At the HSE06+D3(BJ) level, C10H10Cl2HgN6O2 (space group P-1) shows a calculated lowest direct band-gap energy E_dir of 3.875 eV.

According to HSE06 hybrid DFT, MnGeS3 (space group Cmcm) has a magnetic moment per atom of 0.81 μB/atom.

According to HSE06 hybrid DFT, brownmillerite Sr2In2O5 (-1.5% uniaxial strain parallel to [010]) has a volume of 15.6 Å3/atom. In experiments on unstrained Sr2In2O5 (Ima2), the volume is 15.46 Å³/atom (diffraction).

At the r2SCAN meta-GGA level, CsCoCl3 (space group P63/mmc) (+2.25% biaxial strain in the (0001) plane) shows a volume of 28.2 Å3/atom. In the lab, unstrained CsCoCl3 (P63/mmc) shows a volume of 27.09 Å³/atom (diffraction).

According to HSE06 hybrid DFT, In6P4SbAs (space group C222) has a calculated band gap E_g of 0.77 eV.

According to BEEF-vdW, Ga3AlBN5 (space group R3m) has a m_h* (harmonic average over directions) of 0.573 m_e.

At the DFT (PBEsol) level, TaCoSi (space group Cmcm) shows a volume of 13.0 Å3/atom.

At the DFT (PBEsol) level, SrLaFeSnO6 (space group Pc) (remark: not the ground state; without LO-TO splitting) shows a highest-frequency Γ mode without LO–TO splitting of 657 cm-1.

At the r2SCAN meta-GGA level, ordered Sr0.5Ca0.5O2 (space group C2/m) shows a lattice parameter a of 6.164 Å, a lattice parameter b of 4.787 Å, a lattice parameter c of 5.630 Å, a density of 3.836 g/cm^3, a mean nearest-neighbour distance of 1.810 Å and a cell angle beta (conventional cell) of 92.47 °.

According to LAK, Ba2SiO4 (space group P2_1/m) (biaxial ε_∥ = -3.6%, (100) plane) (remark: doubtful) has a m_h* (harmonic average over directions) of 7.767 m_e.

According to r²SCAN+D3(BJ), Cu2ZrTe3 (space group P2_1/m) has a volume of 25.7 Å3/atom.

At the r2SCAN meta-GGA level, AgCu2 (space group Cmcm) shows an incompressibility of 129 GPa.

According to DFT (PBEsol), K2MnCl4Br2 (space group I4/mmm) (+1.2% uniaxial strain parallel to [001]) has a magnetic moment per atom of 0.33 μB/atom.

At the vdW-DF-cx level, Mg6SnO8 (space group Fm-3m) shows an incompressibility of 128 GPa.

At the DFT-LDA level, CrTe2 (space group C2/m) (parallel (FM) spin order) shows a magnetic moment per atom of 0.77 μB/atom. When CrTe2 (P-3m1) is measured, the saturation moment per atom is 0.5667 μB.

According to DFT-LDA, β-PbO2 (space group P42/mnm) (+1% biaxial strain in the (110) plane) has a calculated band gap E_g of 0.00 eV. Experimentally, unstrained PbO2 (β, P42/mnm) has an optical gap of 1.7 eV.

At the DFT (PBEsol) level, CsZnCoH6 (space group P312) (remark: doubtful) shows a m_h* (harmonic average over directions) of 2.619 m_e.

According to DFT-LDA, Ta3Ir3Cu4 (space group P3m1) (remark: doubtful: it includes the strain energy of another functional's geometry) has a heat of formation of 0.17 eV/atom.

According to r2SCAN meta-GGA, HfTiCoIn (space group P4mm) has a magnetic moment per atom of 0.35 μB/atom.

At the OFR2 level, Pt4AgPdPb2 (space group I4/mmm) shows a mean density of states in a window of roughly ±0.2 eV centred on E_F of 0.473 states/eV per atom.

At the GFN1-xTB (tight binding) level, B5PAs3Sb (space group R3m) shows a CBM effective mass of 0.38 m_e.

At the LDA (VWN) level, NbSiSe (space group P4/nmm) (biaxial ε_∥ = +0.8%, (001) plane) shows a mean density of states in a window of roughly ±0.2 eV centred on E_F of 0.451 states/eV per atom.

At the MACE-MPA-0 (machine-learned potential) level, ScVCr2O6 (space group R3) (remark: not the ground state) shows an elastic stiffness constant C44 of 96.20 GPa, a Hill-averaged Poisson ratio of 0.310, a polycrystalline longitudinal elastic wave velocity v_l of 8.187 km s⁻¹, a transverse acoustic velocity v_T in polycrystalline form of 4.299 km s⁻¹ and an elastic-constant Debye temperature T_D of 646.6 K.

According to HSE06 hybrid DFT, CuAlC4N4 (space group P-43m) has a density of 1.597 g/cm^3, a mean nearest-neighbour distance of 1.317 Å, a lattice parameter a of 5.871 Å and a mean Al-site bond distance (CN = 4) of 1.960 Å.